Simulation summary

La₂CdSi (#38); WC (remark: doubtful: the average over energy may be far from the value at the Fermi level itself, and can even change the other way); electronic density of states near the Fermi level (within about 0.2 eV) 1.060 states/eV per atom
γ-Si₃N₄ (#227), -0.75% biaxial strain in the (001) plane; r²SCAN+D3(BJ); E_strain 1.923 meV per atom; avg. in-plane stress (+ = tension) -4.933 GPa
Nb₃Co₃B (#227); PBE; maximum spin magnetic moment on a single atom 1.030 Bohr magnetons
ErNi₂Si₂ (#139), +3% biaxial strain in the (100) plane, other dimensions held; CHGNet 0.3.0 (machine-learned potential); E_strain 22.25 meV per atom; avg. in-plane stress (+ = tension) 7.132 GPa
In2GaSe2S2 (P3m1); r²SCAN+D3(BJ); a-axis length 3.983 Å; c-axis lattice parameter 13.00 Å; density ρ 4.845 g/cm3; mean nearest-neighbour distance 2.483 Å; minimum first-shell distance around In 2.523 Å; distance from In to its farthest first-shell neighbor 2.791 Å
InSb₃SeTe₅ (#8), on the lattice of BiSb3SeTe5; PBE+D3(BJ); calculated VBM–CBM gap 0.00 eV
Ni7SnO12 (R-3); PBE+U; a-axis length 10.32 Å; c-axis lattice parameter 6.248 Å
YbNi₂SiGe (#107), +4.5% shear strain between [100] and [001]; PBE; E_strain 5.133 meV per atom; σ_shear 2.334 GPa
half-Heusler ScNiSb; HSE06; calculated VBM–CBM gap 0.41 eV; vs measured: band gap = 0.38 eV (Arrhenius fit of resistivity)
Ge4SSe3 (Pm), +0.5% uniaxial strain along [010]; rev-vdW-DF2; calculated VBM–CBM gap 0.75 eV; vs measured: GeS0.25Se0.75 (alloy, Pnma): band gap = 1.27 eV (nanostructure, diffuse reflectance)
Si₅C₄Ge (#156); r2SCAN; volume 13.0 A^3/atom
MoWN₂ (#187), P-6m2 order with 12% unlike pairs; PBE; a-axis length 2.856 Å; c-axis lattice parameter 11.48 Å; density ρ 12.61 g/cm3; mean nearest-neighbour distance 2.175 Å
B2 NiAl (#221); AM05 (remark: without LO-TO splitting); ω_max(Γ) 309 cm^-1
SnTe, sheet; PBEsol; formation energy per atom -0.17 eV per atom
Li2TaNbO6 (R-3), +3% biaxial strain in the (0001) plane; MACE-MPA-0 (machine-learned potential) (remark: without LO-TO splitting); ω_max(Γ) 869 cm^-1
HfZrC₂ (#123), +1% uniaxial strain along [001], other dimensions held; LDA; calculated VBM–CBM gap 0.00 eV